Simulation summary

Compound; Space group; Case; Functional; Remark; Result; measured
TiMoGe; I4/mmm; -; DFT (PBEsol); doubtful: the cell is unstable against strain in DFT; "second-order elastic constant C11 174.2 GPa; second-order elastic constant C12 201.3 GPa; second-order elastic constant C13 121.7 GPa; second-order elastic constant C33 322.5 GPa; second-order elastic constant C44 51.86 GPa"; -
potassium hexafluoroplumbate (K2PbF6); No. 164; -; HSE06 hybrid DFT; -; calculated band gap 5.72 eV; -
VSn3S5Se3; No. 6; -; rVV10; -; compression modulus 31 GPa; -
In4Ga2P3As3; No. 156; -; AM05; -; heat of formation -0.23 eV/atom; -
rock salt indium monoselenide; -; +1% uniaxial strain parallel to [001]; r2SCAN meta-GGA; -; cell volume per atom 25.2 Å3/atom; -
AlInPBi; Pmm2; -; PET-MAD-S 1.6 (machine-learned potential); -; heat of formation -0.19 eV/atom; -
WC-type zirconium monosulfide; No. 187; (10-10) in-plane biaxial strain of +2%; HISS; -; "energy relative to the unstrained structure 13.44 meV atom⁻¹; mean biaxial stress (tension positive) 6.080 GPa"; -
MgZn3S2Te2; C2; +0.8% uniaxial strain along [100]; PET-OMat-S (machine-learned potential); -; minimum optical phonon frequency ω_min at the Γ point (imaginary modes negative) 66.34 cm^-1; -
cadmium mercury tin sulfide (CdHg3Sn4S4); No. 8; -; DFT (PBEsol); -; cell volume per atom 25.3 Å3/atom; -
IGZO (InGaZnO4); No. 160; -; r2SCAN meta-GGA; without LO-TO splitting; highest Γ-point phonon frequency 648 cm^-1; -
Al2WO6; P-31m; -; DFT (PBEsol); -; "second-order elastic constant C13 167.9 GPa; second-order elastic constant C33 431.5 GPa; second-order elastic constant C44 218.3 GPa; VRH Poisson's ratio 0.226; longitudinal sound velocity v_l (polycrystalline) 8.584 km/s; polycrystalline transverse sound velocity 5.110 km/s"; -
SAt; P-1; on the lattice of SeAt; rev-vdW-DF2; -; calculated min. direct gap 0.852 eV; -
Ba3SrCl4Br4; I4mm; -; r2SCAN meta-GGA; -; "mean electronic dielectric constant ε_∞ 2.938; static refractive index n(0) averaged over directions 1.714; refractive index difference n_e − n_o -0.007"; -
titanium tantalum molybdenum carbide (Ti2TaMoC4); No. 10; -; DFT (PBEsol); -; "minimum optical phonon frequency ω_min at the Γ point (imaginary modes negative) 141.5 cm^-1; electron-phonon coupling constant λ 0.682; electronic mean free path at T = 300 K 4.090 nm"; -
intermetallic SnAuAgIn; No. 119; -; DFT (PBEsol); -; cell volume per atom 20.3 Å3/atom; -
aluminum nitride (AlN); No. 136; -; vdW-DF3-opt2; -; cell volume per atom 11.0 Å3/atom; AlN (P63mc): volume 10.43 Å³/atom (diffraction)